Simulation summary

Mg3CdF8 (space group P2/m), neutral Mg vacancy (site 2 of 2), 24-atom cell, from the pure elements by PBE+D3(BJ) => ΔEf 12.8 eV
CdZnTe2 (space group Pmn21), (100) surface, 9.0 Å film by RPBE (remark: doubtful: it includes the strain energy of another functional's geometry) => surface energy per unit area 0.1 J m-2
alpha-quartz germania(0001) surface (space group P3221, no. 154), t_film = 7.7 Å by HSE06 => E_vac − E_CBM 5.3 eV
H4FeO2Cl2 (space group C2/m), (110) surface, 17.3 Å film by PBE => separation of the film's two opposite outermost atomic planes 15.84 Å, shortest interatomic distance d_min 0.976 Å
K2PdCl4 (space group P4/mmm), neutral Pd vacancy, 28-atom cell by r2SCAN => calculated width of the largest electronic gap close to EF 2.685 eV, calculated gap between the highest occupied and lowest unoccupied levels 0.000 eV [expt.: undoped K2PdCl4 (P4/mmm): optical gap 1.83 eV (single crystal, 8 K, optical absorption)]
orthorhombic YScTa2Ga4As4 (space group C222, no. 21) by PBEsol => lattice constant a 8.836 Å, unit cell dimension b 9.066 Å, cell length c 5.158 Å
rhombohedral CaHfO2F2(11-20) surface (space group R3m, no. 160), t_film = 7.3 Å by LDA => E_vac − E_CBM 1.6 eV
Zr6FeTe2 (space group P31m), Se substituting for Te, 1 in 6 by r2SCAN => electronic density of states near the Fermi level (within about 0.4 eV) 0.778 states/eV per atom
monoclinic In4TeSeS2 (space group Cm, no. 8), ultrathin sheet, thickness of 2 layers by r²SCAN+D3(BJ) (remark: doubtful) => ionization potential 5.7 eV
B2 MgAu(110) surface, t_film = 16.1 Å by LDA (remark: doubtful: it includes the strain energy of another functional's geometry) => surface energy per unit area 1.1 J m-2
LiFeP (space group P4/nmm), neutral Fe-on-Li antisite, 24-atom cell by PBEsol => electronic density of states near the Fermi level (within about 0.4 eV) 0.638 states/eV per atom, spin polarisation in the vicinity of the Fermi level -29.92 %, cell spin magnetic moment 4.293 Bohr magnetons, largest local spin magnetic moment μ_spin 2.752 Bohr magnetons
triclinic CuIn2Al3O8 (space group P1, no. 1), point defect Hg(In) (site 2 of 2), substituted fraction x = 1/4 by PBE => electronic density of states near the Fermi level (within about 0.4 eV) 0.130 states/eV per atom, spin polarisation in the vicinity of the Fermi level -84.90 %, cell spin magnetic moment 1.016 Bohr magnetons, largest local spin magnetic moment μ_spin 0.365 Bohr magnetons